Computed values

We ran HSE06 on BaNd₂Ti₃O₁₀ (P2₁/m) (remark: it relaxed far from the starting structure; 4f levels left out) and found that its calculated energy gap is 4.00 eV.

We ran HISS on AgCd2GaS4 (Pmn21) (on the r2SCAN structure) and found that its calculated energy gap is 2.72 eV. In experiments on it, the band gap is 2.28 eV (single crystal, 297 K, optical absorption edge).

When Mn₂SiO₄ (dimanganese silicate) (Pnma) is calculated with r²SCAN0, the calculated energy gap is 5.05 eV.

We ran PBE0 on AgIO3 (Pca21) and found that its calculated energy gap is 4.81 eV. Experiment gives it a band gap of 3.4 eV (approximate value).

We ran G0W0 from r²SCAN on FeBr₂ (iron dibromide) (P-3m1) (structure optimized with r2SCAN+rVV10+U) (remark: by VASP) and found that its calculated energy gap is 1.91 eV.

We ran r²SCAN with spin-orbit coupling on orthorhombic Sb2Se3 (Pnma) (on the r2SCAN+rVV10 structure) and found that its calculated energy gap is 1.04 eV. When it is measured, the band gap is 1.2 eV (300 K).

We ran revPBE+D3 on szomolnokite (FeSO₄·H₂O) (remark: D3 may have made this false) and found that its calculated energy gap is 0.61 eV.

When Dy₃Ga₅O₁₂ (DyGG) (Ia-3d) is calculated with r²SCAN0 (remark: 4f levels left out), the calculated energy gap is 6.60 eV.

When rock-salt strontium monosulfide (Fm-3m) (using the r2SCAN-rVV10 relaxed structure) is calculated with QSGW with the vertex, the calculated energy gap is 4.52 eV. As measured, it has a band gap of 4.3 eV (rock salt, indirect).

When double perovskite Cs2NaFeCl6 (Fm-3m) (on the r2SCAN+U+rVV10 structure) is calculated with r²SCAN with its own U and V, the calculated energy gap is 2.38 eV. Experimentally, it has an optical gap of 2.1 eV (roughly, at room temperature, by optical absorption and photoluminescence, on a single crystal).

When LiOH (anhydrous lithium hydroxide) (P4/nmm) is calculated with HSEsol, the calculated energy gap is 5.91 eV.

When rock-salt vanadium(III) nitride is calculated with AM05, the calculated energy gap is 0.00 eV. Measurements on it find a band gap of 0 eV (NaCl type, a metal, no gap).